First-principles data

1. Ta2Nb2As4SbP3 in Cm, -1.5% biaxial strain in the (010) plane: PBEsol lattice parameter a 9.129 Å, lattice parameter b 3.383 Å, lattice parameter c 13.45 Å, density 8.565 g/cm^3, average nearest-neighbor distance ⟨dNN⟩ 2.544 Å, minimum first-shell distance around Sb 2.485 Å
2. tetragonal BaNi2As2 in No. 139, uniaxial [110] strain of -2.4%: PBEsol lattice parameter a 4.029 Å, lattice parameter c 11.85 Å, density 6.986 g/cm^3, average nearest-neighbor distance ⟨dNN⟩ 2.529 Å, minimum first-shell distance around Ni 2.328 Å, longest Ni–neighbour distance in the first coordination sphere 2.328 Å [experiment: unstrained BaNi2As2 (I4/mmm): a = 4.112, c = 11.54 Å]